[WC] TiSi (titanium monosilicide) (#65), (010) surface, film thickness 16.4 Å: vacuum work function = 3.38 eV
[LDA] TaNb2CN2 (#44): DOS within ~0.2 eV of EF = 0.368 states/eV per atom
[PET-MAD-S 1.6 (machine-learned potential)] CuIn2PS2 (I-4m2), (100) surface, 8.0 Å film: surface energy γ = 0.60 J/m²
[PBE] stishovite (silicon(IV) oxide), neutral H interstitial defect, 48-atom supercell: maximum atomic displacement in the host lattice = 0.177 Å
[PET-MAD-S 1.6 (machine-learned potential)] GeSb2Te4 (R3m) (remark: doubtful: it includes the strain energy of another functional's geometry): formation energy from the elements = -0.10 eV atom⁻¹; vs measured: GeSb2Te4 (layered tetradymite-like, R-3m): formation enthalpy -79.14 kJ/mol (298 K, silver-saturated, extrapolated from 455-505 K, EMF of galvanic cells)
[HSE06@PBE] MoS2 (moly disulfide), nanosheet: E_vac − E_VBM = 6.13 eV
[PBE+D3(BJ)] NbHf2S2Te4 (#156), Sb on the S site (next to 3 Hf), 1/8 substitution: lattice parameter along the a axis = 3.684 Å, length of lattice vector c = 19.20 Å, mean dopant-site bond length (CN = 3) = 2.829 Å, ΔV_atom/V_atom = 0.475 %
[PBEsol] barium strontium niobium oxide BaSrNb2O6 (#139): lattice parameter along the a axis = 5.731 Å, length of lattice vector c = 8.096 Å
[vdW-DF-cx] vacancy-ordered double perovskite cesium chlorostannate(110) slab, film thickness 3.7 Å: E_vac − E_VBM = 6.87 eV
[PET-MAD-S 1.6+D3(BJ) (machine-learned potential)] ordered Sb2Se1.5Te1.5 (#2), neutral missing Sb atom (site 2 of 2), supercell size: 30 atoms, reference: pure elements: defect formation enthalpy ΔHf = 1.38 eV
[PBE] cubic cadmium(II) selenide (#216): Hill shear modulus = 15.35 GPa, E_Hill = 41.40 GPa, elastic constant C11 = 57.52 GPa, elastic constant C12 = 39.69 GPa, elastic constant C44 = 22.08 GPa, Poisson's ratio (Voigt–Reuss–Hill average) = 0.349; vs measured: CdSe (F-43m): Young's modulus 53 GPa (film, on GaSb (211)B substrate, nanoindentation); CdSe (P63mc): shear modulus 15.3 GPa, Poisson's ratio 0.38 (polycrystal, 295 K, from pulse-echo speeds of sound)
[PBEsol] cobalt platinum nickel silicide CoPtNi6Si8 (#6): formation energy from the elements = -0.62 eV atom⁻¹